Calculated properties

tetragonal NbTa2C3(001) surface (I4/mmm), 20.0 Å film by PBE (remark: doubtful: it includes the strain energy of another functional's geometry) => surface energy γ 1.5 J m-2
trigonal Sn4Cu3Au (P-3m1) by PBEsol => a 4.175 angstrom, lattice parameter c 10.23 angstrom, D_calc 9.271 g cm⁻³, mean nearest-neighbour (NN) spacing 2.605 angstrom, minimum nearest-neighbour distance 2.468 angstrom
B20 MnSi (P213) by MACE-MPA-0 (machine-learned potential) => volume per atom 12 A^3/atom [experiment: volume 11.82 Å³/atom (diffraction)]
In2Al5GaAs8 (Imm2) by PBEsol => volume per atom 24 A^3/atom